Computed values

When GaTaO4 (P2/c) is measured, the band gap is 4.61 eV (powder, diffuse reflectance). HSE06 gives gallium orthotantalate in Cmmm, orthorhombic a calculated VBM–CBM gap of 3.56 eV.
HSE06 gives RbC2N2Br in C2/m, monoclinic (-1.5% biaxial strain parallel to (001)) a calculated VBM–CBM gap of 6.67 eV.
In the lab, BaTiO3 (perovskite, P4mm) at ambient pressure shows a band gap of 3.3 eV (approximate). AM05 gives rhombohedral barium metatitanate in R3m, rhombohedral (P = 10 GPa) a calculated VBM–CBM gap of 1.82 eV.
rVV10 predicts that BiAsSe3 in R3m, rhombohedral (P = 2 GPa) has a calculated VBM–CBM gap of 0.21 eV.
HSE06 gives CdGe3C2 in P3m1, trigonal (P = 5 GPa) a calculated VBM–CBM gap of 0.00 eV.
HSE06 gives FeSc2Mg3 in P4/mmm, tetragonal a calculated VBM–CBM gap of 0.00 eV.
SCAN+rVV10 predicts that YLaO2BrI in Imm2, orthorhombic has a calculated VBM–CBM gap of 4.06 eV.
PBEsol+DMFT gives Au4Cr in I4/m, tetragonal (remark: not the ground state) a calculated VBM–CBM gap of 0.00 eV.
vdW-DF3-opt1 gives 1T-tantalum disulphide in P-3m1, trigonal (+3.6% strain applied along the [11-20] axis) a calculated VBM–CBM gap of 0.00 eV.
HSE06 predicts that RhAsSe in P213 has a calculated VBM–CBM gap of 1.50 eV.
HSE06 gives Cu3Au-type Ir3Ti (+2% biaxial strain parallel to (111)) a calculated VBM–CBM gap of 0.00 eV.
WC gives In2PtAg in P4/mmm (remark: doubtful: it relaxed to a cell whose proportions differ from the given one's by over 8%) a calculated VBM–CBM gap of 0.00 eV.
HSE06 predicts that Ca3Ga2As4 in C2/c (on the lattice of Ca3Ga2P4) has a calculated VBM–CBM gap of 1.24 eV.
r²SCAN gives Lu2SSe2 in Immm, orthorhombic a calculated VBM–CBM gap of 1.32 eV.
MS2 predicts that PtYLiSi in F-43m, cubic has a calculated VBM–CBM gap of 1.02 eV.
PBEsol+DMFT gives MgTi2Hf in P4/mmm, tetragonal a calculated VBM–CBM gap of 0.00 eV.
HISS+SOC gives Al5P2Sb3 in Imm2, orthorhombic a calculated VBM–CBM gap of 1.51 eV.
r²SCAN gives Al2InNP2 in I-4m2, tetragonal (under +1.5% shear between [100] and [001]) a calculated VBM–CBM gap of 0.68 eV.
HISS+SOC predicts that Hf2SnSiO8 in Cmmm, orthorhombic has a calculated VBM–CBM gap of 4.58 eV.
As measured, unstrained SrO (Fm-3m) has a band gap of 5.8 eV. HSE06 gives rock-salt strontium monoxide (+0.8% biaxial strain parallel to (001)) a calculated VBM–CBM gap of 4.72 eV.
DD-r2SCANH predicts that SrBrCl in P4/nmm (1 + 1 superlattice) has a calculated VBM–CBM gap of 6.83 eV.
RS-DDH+SOC predicts that PdCs2Se2 in Immm, orthorhombic (at the lattice parameters of Cs2PdS2) has a calculated VBM–CBM gap of 2.06 eV.
PBEsol predicts that InGaPAs in P3m1 (-1.6% biaxial strain in the (10-10) plane) (remark: doubtful: the gap is so narrow that the bands may be crossed or inverted) has a calculated VBM–CBM gap of 0.02 eV.
HSE06 gives K3RbFr2H6 in Cm, monoclinic a calculated VBM–CBM gap of 3.31 eV.